{"formula": "ZnSnO2", "sg": "P4mm", "xc": "PBE+D3(BJ)", "remark": "without LO-TO splitting", "top optical phonon [cm⁻¹]": 518}
{"formula": "rubidium hydroxide", "sg": "No. 63", "case": "-1% isotropic strain within the (001) plane", "xc": "PBE", "remark": "without LO-TO splitting", "top optical phonon [cm⁻¹]": 3706}
{"formula": "WRuIrCo", "sg": "No. 47", "xc": "MACE-MPA-0 (machine-learned potential)", "remark": "without LO-TO splitting", "top optical phonon [cm⁻¹]": 203}
{"formula": "aluminum nitride", "sg": "No. 225", "case": "-4.5% isotropic strain within the (110) plane", "xc": "PBE", "remark": "without LO-TO splitting", "top optical phonon [cm⁻¹]": 630, "observed": "AlN (F-43m): highest zone-centre phonon 646 cm⁻¹ (film, infrared spectroscopic ellipsometry)"}
{"formula": "HfPtS2Se2", "sg": "Pm", "case": "+1.5% shear strain between [010] and [100]", "xc": "PBE+D3(BJ)", "remark": "without LO-TO splitting", "top optical phonon [cm⁻¹]": 327}
{"formula": "InAlAsSb", "sg": "Pmm2", "case": "+2.4% biaxial strain in the (001) plane", "xc": "PW91", "remark": "without LO-TO splitting", "top optical phonon [cm⁻¹]": 303}
{"formula": "cubic silver oxide", "case": "uniaxial strain ∥ [110]: +1.5%", "xc": "PBEsol", "remark": "without LO-TO splitting", "top optical phonon [cm⁻¹]": 571, "observed": "unstrained Ag2O (Pn-3m): highest zone-centre phonon 540 cm⁻¹ (powder, 300 K, far-infrared absorption)"}
{"formula": "KHgBr₃", "sg": "No. 161", "xc": "PET-OMat-S (machine-learned potential)", "remark": "without LO-TO splitting", "top optical phonon [cm⁻¹]": 145}